orthorhombic Cd<sub>3</sub>HgSe<sub>4</sub> (space group Pmn2<sub>1</sub>, No. 31), Ga substituting for Hg, 1 in 4 / PET-MAD-S 1.6 (machine-learned potential) / substitution energy E<sub>sub</sub> -0.79 eV
Hf7TaC6N2 (space group Cm), neutral C vacancy (site 4 of 6), 48-atom cell, from the pure elements / HSE (remark: doubtful: it includes the strain energy of another functional's geometry) / E<sub>f</sub> 0.73 eV
trigonal Nb<sub>3</sub>Mo<sub>3</sub>Al<sub>2</sub>C<sub>4</sub> (space group P3m1, No. 156), neutral Al interstitial, 48-atom cell, from the pure elements / r2SCAN-L (remark: doubtful: it includes the strain energy of another functional's geometry) / E<sub>f</sub> 2.01 eV
Cu2I3 (space group Cc), Hg substituting for Cu (site 2 of 2), 1 in 12 / GGA-PBEsol / substitution energy E<sub>sub</sub> -0.30 eV
orthorhombic SnGe<sub>2</sub>Si<sub>7</sub> (space group Imm2, No. 44), neutral vacant Ge site (next to 2 Si and 2 Sn), 50-atom cell, from the pure elements / HSE (remark: doubtful: it includes the strain energy of another functional's geometry) / E<sub>f</sub> 2.21 eV
monoclinic 1T'-tungsten(IV) telluride, ultrathin sheet, 3 layers / r2SCAN+rVV10 / work function φ 4.66 eV [measured: WTe2 (Pmn21): work function = 4.9 eV ((001) face, laser ARPES)]
trigonal Ge<sub>3</sub>SeTe<sub>2</sub> (space group P3m1, No. 156) / PET-MAD-S 1.6 (machine-learned potential) / Voigt–Reuss–Hill shear modulus 22.98 GPa / VRH-averaged elastic modulus E 55.47 GPa / elastic stiffness coefficient c<sub>11</sub> 83.97 GPa / elastic stiffness coefficient c<sub>12</sub> 19.48 GPa / elastic stiffness coefficient c<sub>13</sub> 21.90 GPa / elastic stiffness coefficient c<sub>33</sub> 28.44 GPa
TaMoSe<sub>3</sub>Te, ultrathin sheet / r2SCAN+rVV10 / ionisation energy 5.40 eV
orthorhombic Sc<sub>5</sub>Ga<sub>2</sub>Sn (space group Fmmm, No. 69), neutral Sc antisite on the Ga site, 32-atom cell, from the pure elements / r²SCAN / E<sub>f</sub> 3.13 eV
monoclinic Cu<sub>3</sub>ScIn<sub>2</sub>O<sub>6</sub> (space group C2/m, No. 12) / optPBE-vdW / average volume per atom 14.0 Å3/atom
Y2C (space group Fd-3m), (001) surface, 7.7 Å film / r2SCAN+SOC / surface energy σ 0.92 J/m²
rhombohedral Ba<sub>6</sub>Mo<sub>3</sub>WO<sub>18</sub> (space group R3, No. 146) / PET-OMAD-S (machine-learned potential) / bulk elastic modulus 74 GPa
monoclinic Pt<sub>2</sub>S<sub>3</sub>Se (space group Cm, No. 8) / r2SCAN+D3(BJ)+SOC / formation energy per atom -0.50 eV per atom
trigonal SrCu<sub>2</sub>Se<sub>2</sub> (11-20) surface (space group P-3m1, No. 164), 6.2 Å film / r²SCAN / ionisation energy 3.69 eV
α-cristobalite SiO2 (space group P41212), (101) surface, 4.1 Å film / HSE (remark: doubtful) / surface energy σ 0.56 J/m² [measured: SiO2 (phase not stated): mean surface energy = 0.307 J/m² (silica)]
tetragonal Y<sub>2</sub>IrNi<sub>3</sub>As<sub>4</sub> (space group P-4m2, No. 115), neutral Ir interstitial, 30-atom cell, from the pure elements / GGA-PBEsol (remark: doubtful: a label or description may not fit the structure that was computed) / E<sub>f</sub> 2.18 eV
orthorhombic ZrTiGeSi<sub>3</sub> (space group C222<sub>1</sub>, No. 20), neutral Zr antisite on the Ge site, 36-atom cell / r²SCAN / average outward relaxation of the first-neighbor shell around the defect 0.021 Å / max. displacement of host atoms 0.156 Å
rhombohedral Mg<sub>2</sub>Au<sub>4</sub>CuSn (space group R-3m, No. 166), neutral vacant Mg site, 32-atom cell, from the pure elements / AM05 (remark: doubtful: it includes the strain energy of another functional's geometry) / E<sub>f</sub> 1.59 eV
tetragonal CdIn<sub>2</sub>GeN<sub>4</sub> (space group I-42m, No. 121) / BLYP+D3 / average volume per atom 15.3 Å3/atom
InGaPAs (space group Pmm2), (010) surface, 10.2 Å film / PET-OMAD-S (machine-learned potential) / surface energy σ 0.65 J/m²
Ruddlesden-Popper Ba<sub>2</sub>ZrO<sub>4</sub> (100) surface, 10.4 Å film / HSE / calculated band-gap energy 3.63 eV
CsCl-type caesium hydride (110) surface (space group Pm-3m, No. 221), 15.8 Å film / r²SCAN / surface energy σ 0.20 J/m²
NaTaN2 (space group I-42d), (110) surface, 3.8 Å film / HISS / electron affinity (EA) 2.50 eV
orthorhombic Ta<sub>5</sub>B<sub>2</sub>Si (space group Fmmm, No. 69), In substituting for Si, 1 in 4 / HSE / substitution energy E<sub>sub</sub> 3.65 eV
orthorhombic Cu<sub>2</sub>Pd<sub>3</sub>O<sub>8</sub> (space group Imm2, No. 44) / GGA-PBEsol (remark: doubtful: the cells may differ in a second way, such as a distortion that only some of them made, so their differences needn't come from the stated change) / bulk elastic modulus 114 GPa
monoclinic Li<sub>2</sub>Ga<sub>2</sub>SeS<sub>3</sub> (space group C2, No. 5) / HSE / optical transition energy (median) 7.606 eV / ΔH<sub>mix</sub> relative to LiGaS<sub>2</sub> (I-42d) and LiGaSe<sub>2</sub> (I-42d) 3.792 meV atom⁻¹
Y2Pd4GaSn3 (space group P-4m2), neutral Sn vacancy (5-fold site), 30-atom cell / GGA-PBEsol / average DOS within approximately ±0.4 eV of the Fermi level 0.540 states/eV per atom
triclinic Cu<sub>3</sub>AgSi<sub>2</sub>Se<sub>6</sub> (space group P1, No. 1) / HSE / calculated band-gap energy 0.53 eV
monoclinic La<sub>6</sub>BiSe<sub>5</sub> (010) surface (space group C2/m, No. 12), 13.0 Å film / r²SCAN / calculated band-gap energy 0.00 eV
Ag3Sn, (100) film, about 9 Å thick ({11-20} on the underlying hexagonal axes), with Au for the outermost Ag / HSE (remark: doubtful) / average DOS within approximately ±0.2 eV of the Fermi level 0.377 states/eV per atom
rhombohedral tetrapotassium cadmium hexachloride (space group R-3c, No. 167), neutral interstitial Li, 44-atom cell / r2SCAN+rVV10 (remark: doubtful: the moment doesn't fit the electron count, so bands are partly filled on this k-mesh) / total spin magnetic moment of the cell 0.750 μ_B / largest on-site spin moment 0.140 μ_B
trigonal V<sub>10</sub>Si<sub>6</sub>C (space group P-31m, No. 162), Ta substituting for vanadium (site 3 of 3), 1 in 20 / GGA-PBEsol / substitution energy E<sub>sub</sub> -0.15 eV